Task: estimate the DFT (PBEsol) result for Pb<sub>3</sub>Ge<sub>4</sub> (#166).
Answer: V/N 30 Å³ per atom

Task: estimate the HSE06 hybrid DFT result for Ca<sub>3</sub>WO<sub>6</sub> (tricalcium tungstate) (#14).
Answer: frequency of the lowest Γ-point optical mode (negative values denote imaginary frequencies) 77.29 1/cm

Q: What does HISS give for Mn<sub>4</sub>Co<sub>3</sub>Ni (#123) (remark: doubtful)?
A: The V/N is 15 Å³ per atom.

Task: estimate the LAK result for AgTaCl<sub>6</sub> (#148).
Answer: calculated energy band gap 2.4 eV

Q: What does r2SCAN meta-GGA give for Ta<sub>3</sub>Ir<sub>6</sub>Cu<sub>2</sub>Au (#71)?
A: The density of states N(E) averaged over approximately E<sub>F</sub> ± 0.4 eV is 0.528 states/eV per atom, the Γ-point frequency of the computational cell's topmost phonon branch is 201.2 1/cm and the ΔH<sub>mix</sub> relative to TaIr<sub>2</sub>Cu (I4/mmm) and TaIr<sub>2</sub>Au (I4/mmm) is 1.440 meV atom⁻¹.

Q: What does optB88-vdW give for HfS<sub>3</sub> (hafnium trisulfide) (#11) (-3% [010] uniaxial strain)?
A: The total energy per atom referenced to zero strain is 9.360 meV atom⁻¹ and the stress along the uniaxial loading direction (positive for tension) is -4.938 GPa.

As measured, BaCu2O2 (I41/amd) at ambient pressure has a volume of 16.48 Å³/atom (diffraction).
Task: estimate the r2SCAN meta-GGA result for BaCu<sub>2</sub>O<sub>2</sub> (#141) (pressure: 9 GPa).
Answer: V/N 15 Å³ per atom

Q: What does r2SCAN+D3(BJ) give for TaNbO2Br4I2 (Cm)?
A: The a-axis lattice constant is 14.04 Å, the lattice constant b is 3.834 Å, the unit cell dimension c is 12.09 Å, the ρ<sub>calc</sub> is 5.210 g/cm³, the mean nearest-neighbour (NN) spacing is 2.328 Å and the β (conventional cell) is 120.5 degrees.

Q: What does PET-MAD-S 1.6 (machine-learned potential) give for LaAgF<sub>4</sub> (#123)?
A: The B<sub>0</sub> is 72 GPa.

Task: estimate the DFT-LDA result for CsRbPtH<sub>2</sub> (#160).
Answer: formation enthalpy -0.4 eV per atom

Task: estimate the DFT (PBEsol) result for PdFeOTe (#129) (-0.5% [110] uniaxial strain).
Answer: average Poisson strain 0.147 %

Task: estimate the HSE06+BSE result for BaLaO<sub>2</sub>Cl (#99) (remark: doubtful).
Answer: binding energy E<sub>b</sub> of the lowest-energy direct exciton 0.706 eV and BSE refractive index at 589 nm 1.962

Task: estimate the PET-OMat-S (machine-learned potential) result for K<sub>2</sub>Na<sub>2</sub>OSe (#99) (+1.6% equibiaxial strain in (100)).
Answer: V/N 24 Å³ per atom

Q: What does vdW-DF-cx give for ScAgCuIn (F-43m)?
A: The density of states N(E) averaged over approximately E<sub>F</sub> ± 0.2 eV is 0.386 states/eV per atom and the average band velocity magnitude at E<sub>F</sub> is 5.981 10⁵ m/s.

Task: estimate the PBEsol+SOC result for MoSi2-type Au<sub>2</sub>Al (+1% equibiaxial strain in (001)).
Answer: frequency of the lowest Γ-point optical mode (negative values denote imaginary frequencies) 94.04 1/cm

Task: estimate the r2SCAN+rVV10 result for In<sub>2</sub>AlBAs<sub>4</sub> (#38) (+1.5% equibiaxial strain in (001)).
Answer: total energy per atom referenced to zero strain 3.356 meV atom⁻¹ and direction-averaged in-plane stress σ<sub>ip</sub> (positive for tension) 1.544 GPa